| formula | symmetry | system | theory | remark | high-frequency dielectric constant | measured |
|---|---|---|---|---|---|---|
| BaGa$_{2}$Si$_{2}$O$_{8}$ | No. 15 | - | HSEsol | - | 2.63 | - |
| orthoferrite TmFeO$_{3}$ | - | - | PBE+U | - | 6.22 | - |
| kyawthuite (BiSbO4) | C2/c | - | HSEsol | - | 4.69 | - |
| rock-salt NaBr | Fm-3m | - | PBE+D3 | - | 2.91 | electronic permittivity = 2.6 (NaCl structure, 290 K) |
| BeTe | F-43m | - | r2SCANh | - | 6.68 | electronic permittivity = 7 (zinc blende, 298 K, infrared reflection) |
| beryllonite (NaBePO4) | - | - | HSEsol | - | 2.41 | - |
| SmScO$_{3}$ | No. 62 | - | DFT-PBE | - | 4.83 | - |
| YVO4 | I41/amd | on the r2SCAN structure | r2SCAN with independent particles and HSE06's gap | - | 4.10 | - |
| mullite-type BiMn$_{2}$O$_{5}$ | - | on the r2SCAN+D4 structure | DFT-HSE06 | on the structure from r²SCAN+D4 | 6.35 | - |
| celestine (SrSO$_{4}$) | - | on the r2SCAN+rVV10 structure | DFT-r2SCAN | - | 2.71 | - |
| Ca$_{2}$InNbO$_{6}$ | No. 14 | - | HSE06+D3 | - | 4.11 | - |
| layered perovskite Sr$_{2}$TiO$_{4}$ | - | - | PBE0 | - | 4.18 | electronic permittivity = 4.5 (powder, infrared reflectivity fit) |